Simulation summary

Crystal	Symmetry	Functional	Second-order elastic constant C33 [GPa]	Second-order elastic constant C44 [GPa]	Second-order elastic constant C66 [GPa]	experiment
mullite-type Bi₂Ga₄O₉	-	rev-vdW-DF2	199	61.1	69.6	-
Re2P	Pnma	vdW-DF-cx	530	222	185	-
Ba1 O11 V6	P6₃/mmc	BLYP	243	83.0	89.5	-
In1 N1	-	revTPSS	204	43.4	48.4	In1 N1 (P63mc): C33 = 265 GPa (film, grazing-incidence inelastic x-ray scattering), C44 = 55 GPa (film, grazing-incidence inelastic x-ray scattering), C66 = 58 GPa (film, grazing-incidence inelastic x-ray scattering)
BaZnF4	Cmc21	vdW-DF2	70.9	17.2	26.0	-
Ti₂SnC MAX phase	-	vdW-DF-cx	278	105	95.3	-
Ca1 Fe1 O6 Si2	C2/c	BEEF-vdW	219	41.9	43.0	-
cubic CdS	F4̄3m	BEEF-vdW	62.2	23.8	23.8	-
B1 NbC	-	vdW-DF-cx	710	172	172	C44 = 150 GPa (rock salt, single crystal)
normal spinel MgAl₂O₄	-	rev-vdW-DF2	264	144	144	C44 = 154.8 GPa (spinel, single crystal, MHz ultrasonics)
Bi2 Pb1 S4	Pnma	OFR2	85.4	38.4	24.6	-
NbRh3	Pm-3m	r2SCAN+D4	442	199	199	-
rocksalt PbTe	Fm3̄m	vdW-DF-cx	126	13.9	13.9	C44 = 13 GPa (rock salt, 300 K)
Be4 H2 O9 Si2	Cmc2₁	SCAN	233	95.9	66.6	-
chalcopyrite AgGaS2	I-42d	r2SCAN0	81.8	27.0	33.3	C33 = 75.8 GPa (tetragonal, single crystal, 298 K), C44 = 24.1 GPa (chalcopyrite, Brillouin scattering), C66 = 31.4 GPa (average of published measurements)
rocksalt SrSe	-	DFT-LDA	120	22.2	22.2	-